Calculated properties

1. Rb$_{3}$YP$_{2}$ in Ibam, no. 72: r2SCAN volume 37.8 Å^3/atom
2. cubic BaNbO$_{3}$: r2SCAN volume 13.8 Å^3/atom; vs measured: volume = 13.18 Å³/atom (diffraction)
3. KInH$_{3}$ in Pm$\bar{3}$m, no. 221: r2SCAN volume 15.0 Å^3/atom
4. Ca$_{3}$CuH$_{8}$ in P4/mmm, no. 123: r2SCAN volume 10.3 Å^3/atom
5. Na$_{2}$CdSn in P6$_{3}$/mmc, no. 194: rev-vdW-DF2 volume 27.5 Å^3/atom; vs measured: volume = 27.25 Å³/atom (diffraction)
6. molybdenum hemicarbide in P6$_{3}$/mmc, no. 194: r2SCAN volume 13.1 Å^3/atom
7. ScIr$_{2}$Al in Fm$\bar{3}$m, no. 225: r2SCAN volume 14.9 Å^3/atom
8. Hf3CuH4 in P4/mmm: r2SCAN volume 10.7 Å^3/atom